At the DFT (PBEsol) level, the (11-20) surface of Cs3Rb3Bi2 (space group P3m1) (16.1 Å film) shows a density of states within about 0.2 eV of the Fermi level of 0.801 states/eV per atom.
According to vdW-DF3-opt1, a (001) slab of Pd5Au2Zn2 (space group C2/m, monoclinic) (11.3-Å-thick slab) has a density of states within about 0.2 eV of the Fermi level of 0.611 states/eV per atom.
According to DFT (PBEsol), a (10-11) slab of Au6CuSn12 (space group R-3, rhombohedral) (7.7-Å-thick slab) has a density of states within about 0.2 eV of the Fermi level of 0.411 states/eV per atom.
According to DFT (PBEsol), a (11-20)-oriented slab of BaSr2Cu (thickness t ≈ 9 Å (ordered-cell indices), Eu substitution at the outermost Ba sites) has a density of states within about 0.2 eV of the Fermi level of 1.192 states/eV per atom, a spin polarisation near the Fermi level of 20.55 % and a largest spin moment on one atom of 7.225 μB.
At the r²SCAN+SOC level, a (001) slab of Sc2SiSe (space group Cmcm, orthorhombic) (7.4-Å-thick slab) (remark: doubtful: the average over energy may be far from the value at the Fermi level itself, and can even change the other way) shows a density of states within about 0.2 eV of the Fermi level of 0.673 states/eV per atom.
According to r²SCAN+rVV10, the (010) surface of Co2Pt2NiAl (space group C2/m) (5.5 Å film) has a density of states within about 0.2 eV of the Fermi level of 0.694 states/eV per atom, a spin polarisation near the Fermi level of -48.23 % and a largest spin moment on one atom of 2.072 μB.
According to GAM, a (110) slab of SrYO (space group C2/m, monoclinic) (7.8-Å-thick slab) has a density of states within about 0.2 eV of the Fermi level of 0.910 states/eV per atom.
According to SOGGA, CaZn3Al (space group I4mm, tetragonal) has a density of states within about 0.2 eV of the Fermi level of 0.414 states/eV per atom.
According to HSE12s, TiMoSi (space group P-62m, hexagonal) has a density of states within about 0.2 eV of the Fermi level of 0.630 states/eV per atom.
As measured, Mn2PtPd (alloy, P4/mmm) has an ordered moment of 4.09 μB (for Mn, 296 K, neutron powder diffraction). At the DFT (PBEsol) level, Mn2PtPd (space group Pmmm, orthorhombic) (remark: not the ground state) shows a density of states within about 0.2 eV of the Fermi level of 0.452 states/eV per atom, a mean Fermi velocity of 5.559 10⁵ m/s, a spin polarisation near the Fermi level of -31.36 % and a largest spin moment on one atom of 3.829 μB.
At the HSE06 hybrid DFT level, a (100) slab of ScZr2Zn5 (space group I4/mmm, tetragonal) (8.9-Å-thick slab) shows a density of states within about 0.2 eV of the Fermi level of 0.565 states/eV per atom.
According to HSE06 hybrid DFT, the (10-10) surface of Sc3IrGa5 (space group P-62m) (5.7 Å film) has a density of states within about 0.2 eV of the Fermi level of 0.751 states/eV per atom.
At the HISS level, CoCu3Al6 (space group P3m1, trigonal) shows a density of states within about 0.2 eV of the Fermi level of 0.137 states/eV per atom.
According to r²SCAN+SOC, a (110) slab of Nb2RuTe4 (space group C2/m, monoclinic) (10.6-Å-thick slab) has a density of states within about 0.2 eV of the Fermi level of 0.301 states/eV per atom.
At the DFT-LDA level, a (100) slab of ZrAu2 (space group I4/mmm, tetragonal) (8.9-Å-thick slab) shows a density of states within about 0.2 eV of the Fermi level of 0.685 states/eV per atom.
At the HSE06 hybrid DFT level, a (100) slab of BaZn2Al5 (space group Immm, orthorhombic) (6.3-Å-thick slab) (remark: doubtful) shows a density of states within about 0.2 eV of the Fermi level of 0.382 states/eV per atom.